Computed values

ordered SnS1.5Se0.5 (Imm2) (+0.75% biaxial strain parallel to (001)) was studied in DFT-PBEsol, where its mean atomic volume equals 24.1 Å3/atom.
Within DFT-PBE, ordered Sc0.4In0.4Ga0.2N (Cm) is found to have a mean atomic volume of 12.0 Å3/atom.
Within DFT-PBEsol, ordered Ca0.5Sr0.5TiO3 (Fm-3m) is found to have a mean atomic volume of 11.6 Å3/atom.
ordered SnS0.75Se0.25 (R-3m) (pressurized to 1.5 GPa) was studied in DFT-PBE, where its mean atomic volume equals 25.0 Å3/atom.
tin(IV) sulfide (Ibam) was studied in optB88-vdW, where its mean atomic volume equals 29.2 Å3/atom.
Within MACE-MPA-0+D3(BJ) (machine-learned potential), MgZnO2 (Pmn21) is found to have a mean atomic volume of 12.0 Å3/atom.
Within MACE-MPA-0 (machine-learned potential), double perovskite Ba2ScNbO6 is found to have a mean atomic volume of 14.4 Å3/atom.
Within DFT-PBE, layered LCO (uniaxial strain ε = +1% along [0001]) is found to have a mean atomic volume of 8.3 Å3/atom. When unstrained LiCoO2 (R-3m) is measured, the volume is 8.06 Å³/atom (diffraction).
ScYN2 (I41/amd) was studied in PET-OMAD-S (machine-learned potential), where its mean atomic volume equals 12.8 Å3/atom.
Within PET-MAD-S 1.6 (machine-learned potential), In5GaP3As3 (Cm) is found to have a mean atomic volume of 26.1 Å3/atom.
omega-hafnium was studied in LAK, where its mean atomic volume equals 23.1 Å3/atom. Experiment gives Hf (P63/mmc) a volume of 22.38 Å³/atom (diffraction).
Within PET-OMat-S+D3(BJ) (machine-learned potential), Ti2CO2 (I-4m2) (+1.2% biaxial strain parallel to (110)) is found to have a mean atomic volume of 12.3 Å3/atom.
Within DFT-r2SCAN, ordered CsTlBr1.5Cl1.5 (Fmm2) (uniaxial strain ε = +1.6% along [010]) is found to have a mean atomic volume of 37.7 Å3/atom.
ordered Mg0.5Zn0.5 (Pm-3m) (pressurized to 7.5 GPa) was studied in DFT-PBEsol, where its mean atomic volume equals 15.5 Å3/atom.
CsTe2O6 (R-3m) was studied in DFT-PBEsol, where its mean atomic volume equals 15.9 Å3/atom. As measured, it has a volume of 15.51 Å³/atom (110 K, diffraction).
MoRuSi (F-43m) was studied in PET-OMat-S (machine-learned potential), where its mean atomic volume equals 16.3 Å3/atom.
Within DFT-PBE, Hf2ZrWC4 (C2/m) is found to have a mean atomic volume of 12.0 Å3/atom.
Within DFT (LDA), hcp titanium is found to have a mean atomic volume of 16.2 Å3/atom. Experiment gives Ti (P63/mmc) a volume of 17.66 Å³/atom (diffraction).
Within PET-MAD-S 1.6 (machine-learned potential), NaScHf2O6 (Pmm2) (pressurized to 3 GPa) is found to have a mean atomic volume of 13.3 Å3/atom.
Within DFT-r2SCAN, KBiSn2O6 (Fm-3m) is found to have a mean atomic volume of 13.2 Å3/atom.
Within DFT (LDA), In2GaTe2Se (Immm) (at 1 GPa) is found to have a mean atomic volume of 25.3 Å3/atom.
CsKNO8Br (I-4m2) was studied in DFT-PBE, where its mean atomic volume equals 18.6 Å3/atom.
ordered Cd0.5Hg0.5S0.75Te0.25 (P3m1) was studied in PBE+D3(BJ), where its mean atomic volume equals 27.8 Å3/atom.
Within DFT-PBEsol, In2AlAs3 (Pm) (uniaxial strain ε = +2.4% along [100]) is found to have a mean atomic volume of 26.6 Å3/atom.